Computed values

With HSE06@PBE, we obtain for Cs2PbO3 (Cmc2_1) (at 4 gigapascals) a theoretical band gap of 3.2 eV.

Calculations on 2H-SiC (P6_3mc) (uniaxial strain ∥ [11-20]: -1.5%) with rev-vdW-DF2 yield a theoretical smallest direct gap of 4.117 eV. In the lab, unstrained SiC (cubic, F-43m) shows a smallest direct gap of 6.0 eV (300 K).

Calculations on an isolated sheet of Pb3GeSSe2Te (uniaxially strained by +1.5% along a shortest lattice vector) with GLLB-SC yield a hole mass (harmonic mean over directions) of 0.272 m_e.

With AM05, we obtain for TiNbCSi (R3m) a theoretical band gap of 0.0 eV.

With MS2, we obtain for TaNbP2 (Pmm2) (+5.4% [001]/[010] shear strain) a theoretical band gap of 0.0 eV.

Calculations on Cd3ZnSeTe3 (R3m) (at 1.5 gigapascals) with DFT (PBEsol) yield a volume of 30 Å³ per atom.

With hybrid DFT (HSE06), we obtain for SrCdF4 (P4/mmm) a theoretical band gap of 6.2 eV.

With PBE+D3(BJ), we obtain for Cd3HgS2Se2 (Pmm2) (biaxial ε∥ = +1.5%, (100) plane) a theoretical smallest direct gap of 0.247 eV.

Calculations on L12 PtNi3 with TPSS yield a density of states within about 0.2 eV of the Fermi level of 1.476 states/eV per atom, a mean Fermi velocity of 2.658 10⁵ m/s, a spin polarisation near the Fermi level of -66.78 % and a largest spin moment on one atom of 0.731 μB.

Calculations on bridgmanite (MgSiO3) (Pnma) (uniaxial strain ∥ [100]: +0.75%) with HSE06@PBE yield a theoretical band gap of 7.7 eV. In experiments on unstrained MgSiO3 (enstatite, Pbca), the band gap is 8.8 eV (300 K, normal-incidence specular reflectance).

With rSCAN, we obtain for Al4Bi2AsSb (P-42m) a mean electron mass of 0.05 electron masses.

Calculations on Mg3Al2O6 (R3m) (biaxial ε∥ = +0.8%, (0001) plane) with r2SCAN+D4 yield a mean electron mass of 0.36 electron masses.

Calculations on Ta2O5 (Pmmn) with DFT (LDA) yield a theoretical band gap of 2.2 eV. In the lab, Ta2O5 (phase not stated) shows a band gap of 3.9 eV.

Calculations on hexagonal K3Sb (at 1.5 gigapascals) with vdW-DF-cx (remark: without LO-TO splitting) yield a top optical phonon of 155 cm⁻¹.

With DFT (LDA), we obtain for MnFeSb (P-62m) a net moment of 1.5 μB per atom.

Calculations on NbTiSiGe (Pmmm) with RPBE yield a density of states within about 0.2 eV of the Fermi level of 0.507 states/eV per atom.

Calculations on argutite (GeO2) (biaxial ε∥ = +2.25%, (110) plane) with DFT (PBE) yield a strain normal to the (110) plane of -0.645 %.

With DFT (PBE), we obtain for CsHoMnSe3 (Cmcm) a volume of 31 Å³ per atom.

Calculations on wurtzite SiGe (P63mc) with GW (G₀W₀@PBE) yield a theoretical band gap of 0.9 eV. In the lab, Si0.5Ge0.5 (alloy, amorphous) shows an optical gap of 1.43 eV (film, hydrogenated a-Si,Ge:H, about 50 at.% Ge, magnetron sputtered, Tauc plot).

Calculations on AlSb (biaxial ε∥ = -3.6%, (001) plane) with DFT (PBE) (remark: without LO-TO splitting) yield a top optical phonon of 322 cm⁻¹. Experiment gives unstrained AlSb (F-43m) a highest zone-centre phonon of 319 cm⁻¹ (infrared reststrahlen reflectivity).

Calculations on In3SbP2 (I-4m2) (-1% biaxial strain in the (110) plane) with LDA+SOC yield a lowest optical phonon at the zone centre (negative if imaginary) of 40.63 cm⁻¹.

With DFT (PBE), we obtain for Y2Si3O9 (P6_3/mcm) (with the lattice vectors of La2Si3O9) a theoretical band gap of 4.4 eV.

With DFT (PBE), we obtain for WMoO6 (P2_1/m) (biaxial ε∥ = +3%, (001) plane) a longest distance from Mo to its first shell of neighbours of 1.926 Å and a strain normal to the (001) plane of -2.220 %.

With PBE+U, we obtain for V2NiO3F3 (Pc) a lattice constant a of 4.707 Å, a lattice constant b of 4.701 Å, a lattice constant c of 10.36 Å and a β of the conventional cell of 117.0 °.

Calculations on MoSi2-type Au2Al (I4/mmm) (at 16 gigapascals) with SevenNet-0 (machine-learned potential) (remark: without LO-TO splitting) yield a top optical phonon of 232 cm⁻¹.

With DFT (PBEsol), we obtain for TaNbCN (Amm2) (Pm before optimization) a density of states within about 0.4 eV of the Fermi level of 0.412 states/eV per atom.

With MACE-MPA-0 (machine-learned potential), we obtain for Hf2Ni2GeSi (Pmn2_1) (remark: without LO-TO splitting) a top optical phonon of 357 cm⁻¹.

Calculations on Ni2InAs (Pmn2_1) with DFT (r2SCAN) yield a volume of 15 Å³ per atom.

Calculations on monoclinic HfO2 (P21/c) (at 12 GPa) with HSE06@PBE yield a theoretical smallest direct gap of 6.478 eV. When HfO2 (monoclinic, P21/c) at ambient pressure is measured, the smallest direct gap is 5.61 eV (powder, 300 K, diffuse reflectance).

Calculations on B3NP2 (P3m1) (uniaxial strain ∥ [11-20]: +1.5%) with DFT (PBE) yield a lattice constant a of 3.018 Å, a lattice constant c of 15.01 Å, a density of 3.011 g/cm³, a mean distance to the nearest neighbour of 1.772 Å, a shortest distance from P to its first shell of neighbours of 1.880 Å and a longest distance from P to its first shell of neighbours of 1.975 Å.

With DFT (PBEsol), we obtain for MoRu2Co (P4/mmm) a volume of 13 Å³ per atom.

Calculations on hexagonal GeSb4Te7 (P-3m1) (biaxial ε∥ = +1.2%, (0001) plane) with rVV10 yield a lattice constant a of 4.430 Å, a lattice constant c of 23.64 Å, a density of 6.005 g/cm³, a mean distance to the nearest neighbour of 3.086 Å, a shortest distance from Ge to its first shell of neighbours of 3.072 Å and a longest distance from Ge to its first shell of neighbours of 3.072 Å. Experiment gives unstrained GeSb4Te7 (hexagonal, P-3m1) a = 4.21, c = 23.65 Å. Experiment gives unstrained GeSb4Te7 (trigonal, P-3m1) a density of 6.503 g/cm³ (calculated from lattice parameters).